Calculated properties

## WNi6Al in P4/mmm
DFT (r2SCAN) results
G: 94 GPa
elastic modulus: 248 GPa

## ilmenite-type sodium metabismuthate
r²SCAN+rVV10 results
G: 33 GPa
elastic modulus: 87 GPa

## ErPdSb in F-43m
r²SCAN+rVV10 results
G: 52 GPa
elastic modulus: 133 GPa
expt.: Young's modulus 123 GPa (half-Heusler, polycrystal, PEM)

## Re2N in P63/mmc, No. 194
DFT-PBEsol results
G: 205 GPa
elastic modulus: 530 GPa

## Ca14CuHgO16 in Pmmm, No. 47
r²SCAN+U results
G: 74 GPa
elastic modulus: 182 GPa

## HfNi12Zn3 in Im-3m, No. 229
DFT-PBEsol results
G: 84 GPa
elastic modulus: 221 GPa

## NaSrAs in P-62m
DFT (r2SCAN) results
G: 29 GPa
elastic modulus: 69 GPa

## ZrWMo in Imma, No. 74
DFT (r2SCAN) results
G: 76 GPa
elastic modulus: 204 GPa

## Sc5Pd2 in C2/c
DFT (r2SCAN) results
G: 16 GPa
elastic modulus: 44 GPa

## Tb3Co2Zn3 in Cmcm, No. 63
DFT (r2SCAN) results
G: 26 GPa
elastic modulus: 69 GPa

## LiSr3TaO6 in R-3c, No. 167
DFT (r2SCAN) results
G: 53 GPa
elastic modulus: 136 GPa

## Ni7PdGe8 in P-1
DFT (r2SCAN) results
G: 67 GPa
elastic modulus: 174 GPa

## SrNi3Ga2 in P6/mmm, No. 191
DFT (r2SCAN) results
G: 59 GPa
elastic modulus: 151 GPa

## Na2Er2B2TeO10 in P21/c
DFT (r2SCAN) results
G: 51 GPa
elastic modulus: 133 GPa

## bismuth(III) azide (Bi(N3)3) in P-1, No. 2
r²SCAN+D4 results
G: 13 GPa
elastic modulus: 34 GPa

## CuGaGeS4 in I-4, No. 82
DFT (r2SCAN) results
G: 34 GPa
elastic modulus: 83 GPa

## MnBe2 in P63/mmc
DFT (r2SCAN) results
G: 154 GPa
elastic modulus: 309 GPa

## Zr3SiN in Cmcm, No. 63
DFT (r2SCAN) results
G: 103 GPa
elastic modulus: 258 GPa

## Hf5TiC5 in C2/m
DFT (r2SCAN) results
G: 156 GPa
elastic modulus: 378 GPa

## Ho2Mg in I4/mmm, No. 139
r²SCAN+rVV10 results
G: 24 GPa
elastic modulus: 61 GPa

## ErMn2Ge2 in I4/mmm, No. 139
DFT (r2SCAN) results
G: 50 GPa
elastic modulus: 125 GPa

## CuAu3 in Pm-3m
DFT (r2SCAN) results
G: 29 GPa
elastic modulus: 81 GPa

## Ni5O4(AsO4)2 in C2/m, No. 12
DFT (r2SCAN) results
G: 63 GPa
elastic modulus: 161 GPa

## α-quartz SiO2 in P3221
DFT (r2SCAN) results
G: 44 GPa
elastic modulus: 96 GPa
expt.: shear modulus 44.1 GPa (single crystal, Hill average of measured single-crystal constants), Young's modulus 76 GPa (quartz, single crystal, whisker, along whisker axis)